Computed values

Within r2SCAN+D3(BJ), Cd<sub>2</sub>Sc<sub>3</sub>InO<sub>8</sub> in R-3m, No. 166 (-3.6% (0001) biaxial strain, out-of-plane dimension fixed) is found to have an energy relative to the unstrained cell of 41.21 meV/atom and a mean in-plane stress, positive in tension of -15.01 GPa.
Within PET-OMat-S (machine-learned potential), MnOsAl in P4/nmm, No. 129 (-2% axial strain in the [100] direction) is found to have an energy relative to the unstrained cell of 4.829 meV/atom and a uniaxial stress, positive in tension of -6.205 GPa.
Within r2SCAN meta-GGA, ScPt5P in P4/mmm is found to have a resistivity at 300 K of 16.4 μΩ cm.
Cu2Ge4Sb5As in Cm was studied in SevenNet-0 (machine-learned potential) (remark: without LO-TO splitting), where its highest zone-center phonon equals 228 cm-1.
Within r2SCAN meta-GGA, Li<sub>2</sub>PbGeS<sub>4</sub> in I-42m, No. 121 (remark: without LO-TO splitting) is found to have a highest zone-center phonon of 391 cm-1.
Within PET-OMat-S (machine-learned potential), Au<sub>3</sub>Rh in Pm-3m, No. 221 is found to have a bulk modulus of 153 GPa.
Within TM, 2H-TaSe<sub>2</sub> in P6<sub>3</sub>/mmc, No. 194 is found to have a density of states within about 0.2 eV of the Fermi level of 0.805 states/eV per atom.
Ag2ZnSnS4 in I-42m was studied in r2SCAN+D3(BJ) (remark: doubtful: it includes the strain energy of another functional's geometry), where its formation energy equals -0.52 eV/atom.
ordered Ba<sub>0.5</sub>Sr<sub>0.5</sub>ScS<sub>3</sub> in Cm, No. 8 was studied in DFT (PBEsol) (remark: doubtful), where its electron effective mass equals 0.86 m_e.
Rh<sub>2</sub>Cd<sub>3</sub>AuZn<sub>6</sub> in I4mm, No. 107 was studied in r2SCAN meta-GGA, where its formation energy equals -0.17 eV/atom.
Mg<sub>4</sub>LaY in F-43m, No. 216 was studied in HSE06 hybrid DFT, where its computed band gap equals 0.00 eV.
NaSrP in P-62m, No. 189 (same cell size and shape as NaBaP) was studied in DFT (PBEsol), where its computed smallest direct gap equals 0.940 eV.
WTa<sub>2</sub> in P-1, No. 2 was studied in r2SCAN meta-GGA, where its density of states within about 0.2 eV of the Fermi level equals 0.916 states/eV per atom.
In experiments on Ru2Si3 (P-4c2), the volume is 13.47 Å³/atom (diffraction). Ru<sub>2</sub>Si<sub>3</sub> in P6<sub>3</sub>/mmc, No. 194 was studied in AM05, where its volume equals 14.5 Å³/atom.
Within optB86b-vdW, NiSn4 in Fmmm (remark: doubtful: it includes the strain energy of another functional's geometry) is found to have a formation energy of -0.10 eV/atom.
Within r2SCAN meta-GGA, Ge2SnSSe2 in I4mm is found to have a density of 5.256 g/cm³, a mean distance to the nearest neighbour of 2.601 Å and a mean distance from Ge to its 6 nearest neighbours of 2.871 Å.
ordered Al<sub>0.75</sub>Ga<sub>0.25</sub>Se<sub>2</sub> in P1, No. 1 was studied in r2SCAN+D3(BJ), where its formation energy equals -0.67 eV/atom.
Within HSE06 hybrid DFT, SnGe<sub>7</sub>Si<sub>4</sub> in P1, No. 1 is found to have a computed smallest direct gap of 0.964 eV.
Within HSE03, LiCd2GaS4 in I-42m is found to have an elastic Debye temperature of 271.2 K.
Within r2SCAN+D3(BJ)-ATM, Ca3MgSc2Ag6 in I4mm is found to have a volume of 21.7 Å³/atom.
Within HSE06 hybrid DFT, TiMoZn4 in F-43m is found to have a density of states within about 0.2 eV of the Fermi level of 0.375 states/eV per atom.
Within PET-MAD-S 1.6 (machine-learned potential), SrCaCl2 in R-3m (remark: doubtful: it relaxed to a cell whose proportions differ from the given one's by over 8%) is found to have a shear modulus (Hill average) of 8.99 GPa, a Young's modulus (Hill average) of 24.05 GPa, an elastic constant C11 of 34.55 GPa, an elastic constant C12 of 12.75 GPa, an elastic constant C13 of 24.03 GPa and an elastic constant C33 of 40.45 GPa.
Within HSE06 hybrid DFT, RbSrBiBr<sub>6</sub> in P312, No. 149 (remark: without LO-TO splitting) is found to have a highest zone-center phonon of 155 cm-1.
ordered Mg<sub>0.75</sub>Zn<sub>0.25</sub>S in I-42m, No. 121 was studied in r2SCAN meta-GGA, where its static dielectric constant equals 6.8.